Simulation summary

Compound & Symmetry & Case & Functional & Result & measured \\
\hline
(110)-oriented La$_2$Si surface & #139 & - & DFT-r2SCAN & surface energy γ 0.8 J/m^2 & - \\
GdSiBr & P-3m1 & (0001) surface & r2SCAN+rVV10 & surface energy γ 0.1 J/m^2 & - \\
Sc$_8$Ti$_9$RhB$_{36}$ & #166 & - & r2SCAN, harmonic & min ω$_{opt}$(Γ) (r2SCAN, < 0 if imaginary) 108 cm⁻¹; max. phonon frequency at q = 0 (r2SCAN, without NAC) 869 cm⁻¹; min. cell-doubling phonon freq. (r2SCAN, imaginary as negative) 100 cm⁻¹; largest imaginary phonon frequency (r2SCAN, given as negative, 0 if none) 0 cm⁻¹; highest frequency in the r²SCAN phonon dispersion 874 cm⁻¹; mean phonon wavenumber at the r²SCAN level 522 cm⁻¹ & - \\
(001)-oriented Ca$_3$Pd$_4$Si$_4$ surface & #71 & - & learned potential, on a structure that it relaxed and DFT didn't & hydrogen adsorption energy predicted by a machine-learning interatomic potential on a structure optimised by the potential rather than by DFT -0.13 eV; adsorption energy of CO predicted by a machine-learned interatomic potential on its own optimized structure, with no DFT optimization -1.05 eV; E$_{ads}$(H) − E$_{ads}$(CO) (ML potential energies and geometry, not DFT-relaxed) 0.92 eV & - \\
Co6Al5Ge & Cmmm & - & DFT-r2SCAN & E$_{form}$ -0.5 eV per atom & - \\
(001)-oriented PbZrO$_4$ surface & #88 & - & r2SCAN+rVV10 & surface energy γ 1.3 J/m^2 & - \\
RbGdW$_2$O$_8$ & #15 & - & r2SCAN+U & volume per atom 14 Å³/atom & volume 13.53 Å³/atom (293 K, diffraction) \\
Cs$_2$KZrOF$_5$ & #107 & - & DFT-r2SCAN & high-frequency dielectric constant ε$_∞$ (r2SCAN) 2.33 & - \\